DFT results

When La2CoLiC (space group P4/mmm) is calculated with hybrid DFT (HSE06), the bulk modulus is 79 GPa.
When TiTaV2O6 (space group R3, No. 146) is calculated with MACE-MPA-0 (machine-learned potential), the bulk modulus is 188 GPa.
When Ba4WSnO8 (space group P4/mmm, No. 123) is calculated with MACE-MPA-0 (machine-learned potential), the bulk modulus is 92 GPa.
We ran SevenNet-l3i5 (machine-learned potential) on Mn2Ru5Co (space group P3m1) and found that its bulk modulus is 214 GPa.
When Ba2Ga3Al4Ge (space group P-4m2) is calculated with PET-MAD-S 1.6 (machine-learned potential), the bulk modulus is 52 GPa.
When PdTe (space group Fm-3m, No. 225) is calculated with DFT-PBEsol, the bulk modulus is 113 GPa.
When TaP (space group Fm-3m, No. 225) is calculated with DFT (r2SCAN), the bulk modulus is 194 GPa. In the lab, TaP (I41md) shows a bulk modulus of 225 GPa (synchrotron XRD in a diamond anvil cell).
When AgNa4Cl5 (space group Immm, No. 71) is calculated with hybrid DFT (HSE06), the bulk modulus is 28 GPa.
We ran DFT (r2SCAN) on Ag2CaBr4 (space group C2/m, No. 12) and found that its bulk modulus is 22 GPa.
We ran DFT-PBEsol on CdAuSb (space group P63mc) (on the lattice of MgAuSb) and found that its bulk modulus is 91 GPa.
We ran DFT-PBEsol on Cs2LaRuO6 (space group Fm-3m, No. 225) and found that its bulk modulus is 113 GPa.
We ran DFT (r2SCAN) on Sc2OsPd (space group P4/mmm, No. 123) and found that its bulk modulus is 144 GPa.